Formula & Symmetry & Case & Theory & Remark & Result & measured \\
\hline
Be$_3$Zn$_3$Te$_4$Se$_2$ & P1, #1 & - & HSE & - & polycrystalline P-wave velocity 4.427 km/s; isotropic aggregate V$_S$ 2.528 km/s; θ$_D$^el 291.3 K & - \\
Ca$_2$MgRu$_2$ & Immm, #71 & - & GGA-PBEsol & - & bulk elastic modulus 76 GPa & - \\
BeMg$_3$TeS$_3$ & R3m, #160 & - & PET-MAD-S 1.6 (machine-learned potential) & - & average volume per atom 22.7 Å³ per atom & - \\
TaTiVN$_3$ & P3, #143 & - & GGA-PBEsol & - & D(E) averaged from about 0.4 eV below to about 0.4 eV above E$_F$ 0.300 states/eV per atom; polycrystalline shear modulus in the Voigt-Reuss-Hill approximation 167.5 GPa; E$_{Hill}$ 420.7 GPa; elastic tensor component C$_{11}$ 509.2 GPa; elastic tensor component C$_{12}$ 216.6 GPa; elastic tensor component C$_{13}$ 123.5 GPa & - \\
GeSi$_5$ & P2/m, #10 & - & GGA-PBEsol & - & polycrystalline shear modulus in the Voigt-Reuss-Hill approximation 60.17 GPa; E$_{Hill}$ 147.6 GPa; Poisson's ratio (Hill) 0.226; H$_V$ (empirical estimate) 9.086 GPa; polycrystalline P-wave velocity 7.682 km/s & - \\
HfTiAl$_6$ & P4/mmm, #123 & - & HSE & - & calculated band gap 0.00 eV & - \\
TiSi4C5 & I-4 & +2.4% biaxial strain in the (001) plane & r²SCAN & - & out-of-plane strain ε$_⊥$ for the (001) orientation -2.180 % & - \\
Ag2CdSnS4 & Pm & +1.5% uniaxial strain along [100] & GGA-PBEsol & - & calculated band gap 0.00 eV & - \\
Cs$_2$SiS$_3$ & C2/m, #12 & - & TASK & - & calculated band gap 4.47 eV & - \\
Sr$_2$HgO$_2$Cl$_2$ & C2/m, #12 & - & r²SCAN & - & frequency of the lowest Γ-point optical mode (negative values denote imaginary frequencies) 36.34 1/cm; mean clamped-ion dielectric constant 3.322; long-wavelength refractive index n$_∞$ averaged over polarisation directions 1.823 & - \\
ilmenite-type ZnGeO3 & R-3 & - & evGW0@r2SCAN & - & calculated smallest valence-to-conduction band gap at the same k-point 5.286 eV & - \\
CdSn$_2$I$_6$ & C2/m, #12 & - & rVV10 & - & harmonic mean of the directional hole effective masses 0.679 mₑ; polycrystalline shear modulus in the Voigt-Reuss-Hill approximation 7.63 GPa; E$_{Hill}$ 19.99 GPa; Poisson's ratio (Hill) 0.310 & - \\
CdZnSi$_2$SbP$_3$ & P1, #1 & at a pressure of 8 GPa & HSE & - & calculated smallest valence-to-conduction band gap at the same k-point 1.460 eV & - \\
Mg2Hg4Se5S & Cm & +1.5% biaxial strain in the (100) plane & ωB97X & - & calculated smallest valence-to-conduction band gap at the same k-point 5.228 eV & - \\
Na$_3$Sr$_3$AsSb$_2$ & P$\bar{6}$2m, #189 & at a pressure of 4.5 GPa & GGA-PBEsol & doubtful & ε(0) 15.0 & - \\
zincblende MgSe & - & +2.4% biaxial strain in (111), no Poisson relaxation & GGA-PBEsol & - & energy relative to the unstrained structure 9.750 meV/atom; average in-plane stress (tensile positive) 2.412 GPa & - \\
Sr$_2$BiI & R$\bar{3}$m, #166 & - & r²SCAN & - & average volume per atom 41.3 Å³ per atom & - \\
SrMgHfPt2 & I-4m2 & - & HSE & - & E$_f$ -0.88 eV/atom & - \\
CsTbS2 & P63/mmc & - & SevenNet-l3i5 (machine-learned potential) & without LO-TO splitting & highest phonon wavenumber at q = 0 (without LO–TO splitting) 250 1/cm & - \\
ScAuTe$_2$ & R$\bar{3}$m, #166 & - & PET-OMat-S (machine-learned potential) & - & bulk elastic modulus 39 GPa & - \\
beta-cristobalite SiO$_2$ & I$\bar{4}$2d, #122 & +3% uniaxial deformation along [100] & GLLB-SC & - & calculated smallest valence-to-conduction band gap at the same k-point 10.19 eV & unstrained SiO2 (P42/mnm): optical gap = 8.75 eV (single crystal, 290 K, optical absorption threshold) \\
Pd$_3$Zn & P$\bar{6}$m2, #187 & - & HSE & - & D(E) averaged from about 0.2 eV below to about 0.2 eV above E$_F$ 0.400 states/eV per atom; average v$_F$ 6.615 10⁵ m/s & - \\
WMo$_4$C$_5$ & P$\bar{6}$m2, #187 & - & MACE-MPA-0 (machine-learned potential) & - & frequency of the lowest Γ-point optical mode (negative values denote imaginary frequencies) 75.22 1/cm & - \\
La2Pd2SnAs & P-6m2 & at 2 GPa & r2SCAN+SOC & - & average volume per atom 23.8 Å³ per atom & - \\
HfNiPb & F-43m & - & PET-OMat-S (machine-learned potential) & - & bulk elastic modulus 119 GPa & - \\
MgZn$_2$O$_3$ & P3m1, #156 & ε$_{biax}$ = +1% in the (0001) plane & GGA-PBEsol & - & calculated band gap 1.17 eV & MgZn2O3 (alloy, P63mc): band gap = 3.99 eV (film, optical transmission) \\
Ta$_2$WO$_8$ & Cm, #8 & ε$_{biax}$ = +0.75% in the (001) plane & HSE & - & calculated band gap 2.97 eV & - \\
Sc4AgAl3 & Pmmm & - & rev-vdW-DF2 & - & E$_f$ -0.43 eV/atom & - \\
YLa$_2$Al$_2$ & Cmmm, #65 & - & GGA-PBEsol & - & density 4.796 g cm⁻³; average distance from each atom to its closest neighbor 2.961 Å; lattice parameter a 4.270 Å; unit-cell edge length b 15.40 Å; lattice parameter c 4.430 Å; average of the 2 shortest interatomic distances from the Y site 3.101 Å & - \\
Cs$_2$AuH & R$\bar{3}$m, #166 & - & WC & - & θ$_D$^el 94.58 K & - \\
HfTiN$_2$O & I4mm, #107 & ε$_{biax}$ = +0.8% in the (110) plane & BLYP+U & without LO-TO splitting & highest phonon wavenumber at q = 0 (without LO–TO splitting) 740 1/cm & - \\
MgNb$_2$Ti & P4/mmm, #123 & - & GGA-PBEsol & without LO-TO splitting & highest phonon wavenumber at q = 0 (without LO–TO splitting) 243 1/cm & - \\